{"formula": "Mn2N", "sg": "P63/mmc", "xc": "DFT-HSE06", "mean atomic volume [Å3/atom]": 8}
{"formula": "Ge2 Ni2 Yb1", "sg": "I4/mmm", "xc": "SevenNet-0 (machine-learned potential)", "mean atomic volume [Å3/atom]": 16}
{"formula": "Na4 Ni1 Pt1 Se4", "sg": "Cm", "xc": "SevenNet-l3i5 (machine-learned potential)", "mean atomic volume [Å3/atom]": 23}
{"formula": "Co3 Ni3 Ru2 Ta2 Ti2", "sg": "P1", "xc": "DFT-r2SCAN", "mean atomic volume [Å3/atom]": 13}
{"formula": "Al2 In3 P3 Sb2", "sg": "Imm2", "case": "uniaxial strain ε = +0.5% along [100]", "xc": "DFT-PBEsol", "mean atomic volume [Å3/atom]": 27}
{"formula": "K1 La1 Se1 Te1", "sg": "R3m", "xc": "TPSS", "mean atomic volume [Å3/atom]": 36}
{"formula": "Cd1 Pb3 Se4", "sg": "P4/mmm", "case": "uniaxial strain ε = -3% along [110]", "xc": "GFN1-xTB (tight binding)", "mean atomic volume [Å3/atom]": 25}
{"formula": "Cu2 Ni3 Zn3", "sg": "Immm", "case": "+1.5% (001) biaxial strain", "xc": "DFT-r2SCAN", "mean atomic volume [Å3/atom]": 12}
{"formula": "Ir2 S1 Se1 Sn2", "sg": "Pc", "case": "+2.4% (010) biaxial strain", "xc": "DFT-PBEsol", "mean atomic volume [Å3/atom]": 20}
{"formula": "Fe4 Ga2 Ni1", "sg": "R-3m", "case": "+0.75% (0001) biaxial strain", "xc": "DFT-PBEsol", "mean atomic volume [Å3/atom]": 12}
{"formula": "Cd1 Pb2 Sn1 Te4", "sg": "R3m", "case": "uniaxial strain ε = -1% along [0001]", "xc": "DFT-PBEsol", "mean atomic volume [Å3/atom]": 31}
{"formula": "Au1 Ge4 K3", "sg": "Pmmn", "xc": "DFT-PBEsol", "mean atomic volume [Å3/atom]": 30, "lab value": "volume = 30.13 Å³/atom (diffraction)"}